First-principles data

full-Heusler Ru2TiGe by BLYP -> formation energy per atom -0.57 eV per atom
Fe3Al2Si4 (space group Cmcm) by r²SCAN+rVV10 -> net magnetization 0.00 μB per atom
tungsten tetrachloride (WCl4) (space group C2/m) by PBE0 -> cell parameter a 13.393 Å, length of lattice vector b 6.445 Å, lattice constant c 8.708 Å, angle between the a and c axes 130.20 deg; vs measured: a = 11.782, b = 6.475, c = 8.062 Å (single crystal, single-crystal X-ray diffraction, on the paper's own axes)
CdI2-type cobalt(II) bromide, on the r2SCAN+U+rVV10 structure by LC-ωPBE -> computed E_gap 8.65 eV; vs measured: CoBr2 (P-3m1): band gap 3.0 eV (film, 1 layer, scanning tunnelling spectroscopy)
B1 yttrium monosulfide by revPBE+D3 -> elastic stiffness coefficient c33 272 GPa, elastic stiffness coefficient c44 22.1 GPa, elastic stiffness coefficient c66 22.1 GPa; vs measured: C44 30 GPa
hexagonal cadmium selenide by GGA-PBE -> orientation-averaged shear modulus G 14.6 GPa, effective isotropic Young modulus Y 39.4 GPa, isotropic Poisson's ratio 0.353, elastic stiffness coefficient c11 65.2 GPa, elastic stiffness coefficient c12 37.4 GPa, elastic stiffness coefficient c13 30.8 GPa; vs measured: shear modulus 15.3 GPa, Young's modulus 42.17 GPa (polycrystal, 295 K, from pulse-echo speeds of sound), Poisson's ratio 0.37, C11 74.6 GPa, C12 46.1 GPa, C13 38.9 GPa
diamond cubic tin by vdW-DF-cx -> bulk elastic modulus 41 GPa; vs measured: bulk modulus 42.5 GPa (semiconducting form)
potassium trimolybdate (K2Mo3O10) (space group C2/c), on the r2SCAN+D4 structure by r²SCAN -> high-frequency dielectric constant 3.20